Calculations on orthorhombic Mo3WTe8 in Imm2 (uniaxial ε_[100] = -2.4%, ε⊥ = 0) with LDA yield a calculated band gap Eg of 0.63 eV. With PBEsol+DMFT, we obtain for Hf2VS2Se4 in P3m1 (on the lattice of Hf2TaS2Se4) a calculated band gap Eg of 0.00 eV. With r2SCAN+SOC, we obtain for hexagonal-diamond Ge in P63/mmc a calculated band gap Eg of 0.00 eV. Calculations on Bi2Si3O9 in P63/m (+0.75% biaxial strain in the (10-10) plane) with B3PW91 yield a calculated band gap Eg of 5.40 eV. Calculations on orthorhombic MnCoNi14 in Amm2 (under uniaxial strain of -3.6% in the [010] direction) with HSE06 yield a calculated band gap Eg of 0.00 eV. Calculations on orthorhombic SrBeSi in Pnma with HSEsol yield a calculated band gap Eg of 0.00 eV. Calculations on orthorhombic Sc2Pt2Al in Immm with HSE06 yield a calculated band gap Eg of 0.00 eV. Calculations on ZrS2 in R-3m with r2SCAN+rVV10 yield a calculated band gap Eg of 1.12 eV. Experiment gives ZrS2 (1T octahedral layered, P-3m1) a band gap of 1.68 eV. With HISS, we obtain for monoclinic C12H10S2 in P21/c a calculated band gap Eg of 3.26 eV. With HSE06, we obtain for orthorhombic Fr3RbCu4 in Pmmm ((001) plane strained biaxially by +1%) a calculated band gap Eg of 0.00 eV. With HISS, we obtain for orthorhombic Co3Al2B2 in Cmmm a calculated band gap Eg of 0.00 eV. With SCAN, we obtain for Pb4SrTe5 in R-3m (-1.6% biaxial strain in the (0001) plane) a calculated band gap Eg of 1.22 eV. With B1WC, we obtain for BaSn2Te3 in P-3m1 a calculated band gap Eg of 1.19 eV. With PBEsol, we obtain for tetragonal Cs2GeCl3Br in I4mm a calculated band gap Eg of 1.42 eV. With DD-r2SCANH, we obtain for rhombohedral CaTl2Se2O8 in R-3m a calculated band gap Eg of 6.78 eV. With HSEsol, we obtain for rhombohedral La2NiHfO6 in R-3 (remark: not the ground state) a calculated band gap Eg of 4.93 eV.